Simulation summary

r²SCAN predicts that BiCr₇O₁₂ [C2/m] has a largest local magnetic moment (spin contribution) of 3.120 μ_B.
r²SCAN gives BaMnS2O8 [R-3] a largest local magnetic moment (spin contribution) of 4.603 μ_B.
r2SCAN+D3(BJ) predicts that Ca₃Fe₂O₅Br₂ [I4/mmm] (-1.5% biaxial strain parallel to (001)) (remark: doubtful: the k-mesh, or the interpolation on it, may be too coarse) has a largest local magnetic moment (spin contribution) of 3.714 μ_B.
r²SCAN predicts that RbMnSb [P4/nmm] (in the RbMnBi lattice) has a largest local magnetic moment (spin contribution) of 4.430 μ_B. Experiment gives unstrained RbMnSb (P4/nmm) an ordered moment of 4.22 μB (for Mn, at 9.9 K, by neutron diffraction).
PBEsol gives CuBi₂F₈ [C2/m] a largest local magnetic moment (spin contribution) of 0.722 μ_B.
rVV10+SOC gives UNBr [P4/nmm] a largest local magnetic moment (spin contribution) of 1.673 μ_B and a largest orbital moment magnitude on any atom of 1.765 μ_B.
PBEsol gives AgCo₄ [I4/m] (in the RhCo₄ lattice) a largest local magnetic moment (spin contribution) of 1.604 μ_B.
PBEsol predicts that Mn₂Cl₂BrI [Cm] (120° spin spiral) has a largest local magnetic moment (spin contribution) of 4.508 μ_B and an energy relative to the ferromagnetically initialized state of -19.17 meV per Mn atom.
r2SCAN+rVV10 predicts that CoSi₄O₁₀ [P4/ncc] has a largest local magnetic moment (spin contribution) of 2.090 μ_B.
HISS gives UAsS [I4/mmm] a largest local magnetic moment (spin contribution) of 2.405 μ_B. Experiment gives UAsS (ZrSiS type, P4/nmm) an ordered moment of 1.2 μB (for U).
PBEsol gives RbCeS₂ [R-3m] (+4.5% shear deformation between [11-20] and [0001]) a largest local magnetic moment (spin contribution) of 0.913 μ_B, an energy relative to the unstrained structure of 4.443 meV atom⁻¹ and a shear component of the stress tensor of 1.110 GPa.
LDA (VWN) gives CsMnSb [P4/nmm] a largest local magnetic moment (spin contribution) of 3.698 μ_B. As measured, it has an ordered moment of 4.31 μB (powder, for Mn, 10 K, neutron diffraction).